Computed values

BEEF-vdW gives GdRh2Si2 in I4/mmm a volume of 17 Å³ per atom. OFR2 gives Th₃Si₂ in P4/mbm, No. 127 a lattice constant a of 7.800 Å and a lattice constant c of 4.119 Å. When it is measured, a = 7.835, c = 4.154 Å (diffraction). revPBE predicts that cristobalite-type BPO₄ in I-4, No. 82 has a lattice constant a of 4.486 Å and a lattice constant c of 6.743 Å. In experiments on BPO4 (I-4), a = 4.332, c = 6.64 Å (high-cristobalite type, X-ray diffraction). r2SCAN meta-GGA gives MnIrSn in F-43m a cohesive energy of 4.84 eV per atom. MS2 predicts that KNb₃O₈ in Cmcm, No. 63 has a computed least direct gap of 3.03 eV. vdW-DF2 gives CuSiO₃·H₂O dioptase an isotropic shear modulus of 36.0 GPa, an isotropic Young's modulus of 94.7 GPa, an isotropic Poisson's ratio of 0.314, an elastic constant C11 of 133 GPa, an elastic constant C12 of 63.2 GPa and an elastic constant C13 of 56.1 GPa. r2SCAN meta-GGA gives Zr₂Ag in I4/mmm, No. 139 a formation energy of -0.1 eV per atom. HSE06 hybrid DFT gives CsLiSO₄ in Pnma, No. 62 a computed least direct gap of 6.98 eV. r2SCAN+D4 predicts that Cr₂N in P-31m, No. 162 has a formation energy of -0.5 eV per atom. Experimentally, it has a formation enthalpy of -30.5 kcal/mol (298 K). RPBE predicts that MgO in Fm-3m, No. 225 has a TO phonon at Γ of 346 cm⁻¹. In the lab, it shows a zone-centre TO phonon of 401 cm⁻¹ (295 K, from oscillator fit to reflectance, infrared reflectance). PBE0 gives Pb₃BiV₃O₁₂ in Cc, No. 9 a volume of 17 Å³ per atom. OFR2 predicts that CaBi₂ in Cmcm, No. 63 has a lattice constant a of 4.740 Å, a lattice constant b of 17.110 Å and a lattice constant c of 4.458 Å. In experiments on it, a = 4.721, c = 4.619 Å (ZrSi2-type orthorhombic, 273 K, Cmcm setting, powder X-ray diffraction, on the paper's own axes). r2SCAN0 gives CeRu₂Si₂ in I4/mmm, No. 139 a spin moment of Ce of 0.99 μB. HSE06 hybrid DFT predicts that spinel CdFe2O4 in Fd-3m has a spin moment of Fe of 4.06 μB. optB86b-vdW predicts that CaPtO₃ in Cmcm, No. 63 has a lattice constant a of 3.158 Å, a lattice constant b of 9.860 Å and a lattice constant c of 7.372 Å. Measurements on it find a = 3.126, b = 9.92, c = 7.351 Å (diffraction, on the paper's own axes). RPA gives OsO2 in P42/mnm (on the r2SCAN structure) a cohesive energy of 5.47 eV per atom. As measured, it has a cohesive energy of 5.47 eV per atom (heats of formation).